Simulation summary

## monoclinic Pt3S2Se4 (C2/m), two-dimensional (2D) nanosheet, 2 monolayers
PBE+D3(BJ) results
average nearest-neighbor distance ⟨dNN⟩: 2.450 Å
distance between the outermost atomic planes: 7.639 Å
average spacing between adjacent layers: 4.961 Å

## In3PSb2 (Imm2), (010) surface, 20.1 Å film
revPBE+D3(BJ) results
calculated direct gap Eg,dir: 0.301 eV

## rhombohedral TiMoC2 (R-3m), (10-10) surface, 3.5 Å thin film
PW91 results
workfunction: 3.91 eV

## orthorhombic Ca2BiNbO6 (Amm2), lead atom occupying a calcium lattice site, 1 out of 8
DFT (PBEsol) results
energy of substitution: 3.99 eV

## monoclinic Ni2Cu5 (C2/m), (001) surface, 14.9 Å thin film
DFT (PBEsol) results
density of states within about 0.2 eV of the Fermi energy: 0.646 states/eV per atom

## trigonal TaNbN (P31m), neutral oxygen interstitial, supercell size: 27 atoms
r2SCAN meta-GGA results
largest host-atom relaxation distance: 0.089 Å

## tetragonal Zr3CN2 (I4/mmm)
r2SCAN meta-GGA results
density of states within about 0.4 eV of the Fermi energy: 0.252 states/eV per atom

## CrPS4 (C2/m)
DFT-LDA results
max. atomic spin moment ms: 3.143 μ_B
observed: ordered moment = 2.8 μB (for Cr, give or take 0.1, at 3 K, by neutron diffraction, on a powder)

## trigonal InBPAs (P3m1)
PET-MAD-S 1.6 (machine-learned potential) results
volume per atom: 19.3 A^3/atom

## vacancy-ordered double perovskite Cs2SnCl6
HSE06 hybrid DFT results
calculated largest spacing between adjacent energy levels near the Fermi level: 4.017 eV
calculated energy gap between occupied and unoccupied states: 4.017 eV
observed: optical gap = 4.39 eV (powder, UV-vis absorption edge)

## L12 Fe3Pt (Pm-3m), (111) surface, 6.4 Å thin film
DFT (PBEsol) results
net spin moment: 2.18 μB per atom

## rhombohedral InAlN2 (R3m), (11-20) surface, 9.9 Å thin film
DFT-LDA results
valence band maximum below the vacuum level: 5.48 eV

## trigonal CsRbHfF6 (P3m1)
DFT (PBE) results
modulus of rigidity (Hill average): 8.73 GPa
aggregate Young's modulus Y (VRH): 22.91 GPa
frequency of the highest optical mode at Γ in the computed cell: 565.8 cm⁻¹
Cs2HfF6–Rb2HfF6 mixing energy (P-3m1 endmembers as reference): 4.207 meV per atom
Poisson's ratio νH in the Hill approximation: 0.311
longitudinal acoustic velocity (polycrystalline average): 2.581 km/s

## rhombohedral BaSrO2 (R-3m), (11-20) surface, 9.6 Å thin film
HSE06@PBE results
electron affinity χ: 1.19 eV

## α-Ti2O3, (0001) surface, 6.9 Å thin film
DFT (PBE) results
workfunction: 2.96 eV
observed: Ti2O3 (R-3c): work function = 3.9 eV (single crystal, (10-12) face, UHV cleaved)

## GeIBr, sheet
HSE06 hybrid DFT results
calculated energy band gap: 2.68 eV

## Ba2ZrTiO6 (P4mm), F substituting for O (next to 2 Zr), 1 in 24
RPBE results
remark: doubtful
total spin magnetic moment of the cell: 0.258 μ_B
max. atomic spin moment ms: 0.048 μ_B

## ZrO2 (Ccce), Nb substituting for Zr, under +1.5% of biaxial strain in the (110) plane, 1 in 8
DFT (PBE) results
remark: doubtful
max. atomic spin moment ms: 0.459 μ_B

## triclinic Si6C5Ge (P1), neutral germanium-on-carbon antisite (site 1 of 5), 24-atom supercell, referenced to the pure elements
PBE+D3(BJ) results
remark: doubtful: it includes the strain energy of another functional's geometry
ΔEf: 2.34 eV

## Zr2CS MAX phase (P63/mmc), Cl substituting for S, 1 in 8
r2SCAN meta-GGA results
a-axis lattice constant: 3.429 Å
cell parameter along the c axis: 12.24 Å
mean dopant–neighbour distance over the 6 closest atoms: 2.756 Å
relative change in volume per atom: 0.351 %

## trigonal In2AlP3 (P-3m1)
DFT (PBEsol) results
density of states within about 0.2 eV of the Fermi energy: 0.480 states/eV per atom

## monoclinic MgV2O6 (C2/m), (010) surface, 5.2 Å thin film
DFT (PBEsol) results
valence band maximum below the vacuum level: 7.66 eV

## tetragonal K2MgZnF6 (I4/mmm)
DFT (PBE) results
a-axis lattice constant: 5.783 Å
cell parameter along the c axis: 8.177 Å

## tetragonal YAl4N5 (I4/m)
SevenNet-0 (machine-learned potential) results
frequency of the highest optical mode at Γ in the computed cell: 756.0 cm⁻¹